* ZnSiAs2 (P-42c): r2SCAN G-modulus 48 GPa, Young's modulus E 120 GPa
* orthorhombic VCuK<sub>2</sub>Te<sub>4</sub> (Fddd): r2SCAN+rVV10 formation energy -0.69 eV atom⁻¹
* Cu3Ge (I4/mmm): r2SCAN formation energy 0.03 eV atom⁻¹
* rhombohedral MnCuS<sub>2</sub> (R3m): r2SCAN ρ 4.45 g/cm^3, formation energy with respect to competing phases 30 meV/atom, cohesion energy 3.94 eV atom⁻¹, DOS at the Fermi level 0.49 per eV per atom
* Ba2CaH6 (P-6m2): r2SCAN+rVV10 net magnetic moment μ 0.00 Bohr magnetons per atom
* tetragonal ZrGeO<sub>4</sub> (I4<sub>1</sub>/a): HSE06 cell volume per atom 10.4 A^3/atom [measured: volume 10.41 Å³/atom (diffraction)]
* trigonal Be<sub>4</sub>Zr<sub>3</sub>Si<sub>2</sub> (P-3m1): r2SCAN formation energy -0.58 eV atom⁻¹
* monoclinic ordered W<sub>0.5</sub>Mo<sub>0.5</sub>O<sub>3</sub> (P2<sub>1</sub>/c), Cu interstitial: r2SCAN ΔV on adding one Cu atom -15.8 Å3, change in the cell's net magnetic moment due to a single copper interstitial 0.00 μ_B